Simulation summary

When tetragonal InAsO4 in I41/amd is calculated with GAM, the calculated band gap is 2.12 eV.
We ran SOGGA on orthorhombic Hf3Co2Si2Ge in Cmc21 and found that its calculated band gap is 0.00 eV.
We ran HSE06 on a (010) slab of monoclinic Sr5SnSe6 in C2/m (6.5 Å film) and found that its calculated band gap is 1.41 eV.
We ran HISS on trigonal Ca2SCl2 in P-3m1 and found that its calculated band gap is 5.39 eV.
When a (100) slab of orthorhombic Hf2IrSi2 in Immm (5.6 Å film) is calculated with HSE12+SOC, the calculated band gap is 0.00 eV.
We ran LDA on monoclinic Y2Ag2MgGa2 in C2/m and found that its calculated band gap is 0.00 eV.
We ran BLYP on a (11-20) slab of rhombohedral Nb2CSb in R-3m (9.8 Å film) and found that its calculated band gap is 0.00 eV.
We ran r2SCAN+SOC on the (110) surface of Ta5W4Al in P4/mmm (9.2 Å film) and found that its calculated band gap is 0.00 eV.
When trigonal GaSF in P3m1 is calculated with HSE06+D3, the calculated band gap is 4.58 eV.
When the (010) surface of BaPtAuBiSb in P21/m (9.6 Å film) is calculated with LDA, the calculated band gap is 0.00 eV.
As measured, bulk LiAlSe2 (Pna21) has a band gap of 3.6 eV (powder, optical band gap). When the (110) surface of LiAlSe2 in I-42d (8.3 Å film) is calculated with r²SCAN, the calculated band gap is 3.32 eV.
When bulk AgAlO2 (3-layer polytype, R-3m) is measured, the band gap is 3.2 eV (powder, diffuse reflectance). We ran HSE06 on the (10-10) surface of delafossite AgAlO2 in R-3m (5.0 Å film) and found that its calculated band gap is 0.00 eV.